Calculated properties

When wurtzite ZnO (space group P63mc) (+2.25% biaxial strain in the (0001) plane) is calculated with r2SCAN meta-GGA, the reciprocal of the direction-averaged inverse hole effective mass is 0.554 mₑ, the energy relative to the unstrained structure is 8.197 meV per atom and the half-trace of the in-plane stress tensor (compression negative) is 4.879 GPa. When unstrained ZnO (wurtzite, P63mc) is measured, the hole mass is 0.59 m_e. We ran GGA-PBE on InAl$_2$As$_2$Sb (space group #119) (lattice parameters set to InAl$_2$P$_2$Sb values) and found that its reciprocal of the direction-averaged inverse hole effective mass is 0.158 mₑ. We ran GLLB-SC on beta-CdH$_2$O$_2$ (remark: doubtful) and found that its reciprocal of the direction-averaged inverse hole effective mass is 1.321 mₑ. When 3C-SiC (+2% strain along the [110] axis, no transverse cell relaxation) is calculated with rSCAN, the reciprocal of the direction-averaged inverse hole effective mass is 0.463 mₑ. Experiment gives unstrained SiC (3C, F-43m) a hole mass of 0.45 m_e. We ran DFT-LDA on hexagonal ZnS (at p = 5 GPa) and found that its reciprocal of the direction-averaged inverse hole effective mass is 0.442 mₑ. As measured, ZnS (P63mc) at ambient pressure has a hole mass of 1.4 m_e (along c, top). We ran LAK on magnesium zinc oxide (MgZnO$_2$) (space group #160) (remark: doubtful) and found that its reciprocal of the direction-averaged inverse hole effective mass is 0.874 mₑ. We ran GGA-PBEsol on beryllium zinc sulfide (BeZn$_2$S$_3$) (space group #156) (+1% (10-10) biaxial strain) and found that its reciprocal of the direction-averaged inverse hole effective mass is 0.449 mₑ, its energy relative to the unstrained structure is 1.553 meV per atom and its half-trace of the in-plane stress tensor (compression negative) is 1.535 GPa. When magnesium beryllium selenide (MgBeSe$_2$) (space group #156) is calculated with GGA-PBEsol, the reciprocal of the direction-averaged inverse hole effective mass is 0.529 mₑ, the G$_{VRH}$ is 23.17 GPa, the modulus of elasticity (Hill average) is 61.37 GPa, the c$_{11}$ is 88.50 GPa and the c$_{12}$ is 39.44 GPa. We ran DFT-LDA on ZnSiN$_2$ (space group #166) (-1.6% (0001) biaxial strain) and found that its reciprocal of the direction-averaged inverse hole effective mass is 0.655 mₑ. We ran GFN1-xTB (tight binding) on zincblende SiGe (space group #216) (+1% (001) biaxial strain) (remark: doubtful: the gap is so narrow that the bands may be inverted) and found that its reciprocal of the direction-averaged inverse hole effective mass is 0.205 mₑ. When ceria (CeO2) (space group Fm-3m) is calculated with r2SCAN meta-GGA, the reciprocal of the direction-averaged inverse hole effective mass is 1.397 mₑ. We ran GGA-PBEsol on zincblende BeSe and found that its reciprocal of the direction-averaged inverse hole effective mass is 0.351 mₑ, its G$_{VRH}$ is 53.61 GPa, its modulus of elasticity (Hill average) is 131.3 GPa, its c$_{11}$ is 130.7 GPa and its c$_{12}$ is 53.67 GPa. We ran WC on lithium fluoride (LiF) (space group #225) (uniaxial [001] strain of +1%) (remark: doubtful) and found that its reciprocal of the direction-averaged inverse hole effective mass is 2.278 mₑ. When YAlN2 (space group P3m1) (-1.5% biaxial strain in the (0001) plane) is calculated with r2SCAN meta-GGA, the reciprocal of the direction-averaged inverse hole effective mass is 1.403 mₑ. When Al$_2$PSb (space group #156) (at p = 0.5 GPa) is calculated with r2SCAN+D4, the reciprocal of the direction-averaged inverse hole effective mass is 0.282 mₑ. We ran LAK on KLaTe2 (space group R-3m) and found that its reciprocal of the direction-averaged inverse hole effective mass is 0.544 mₑ.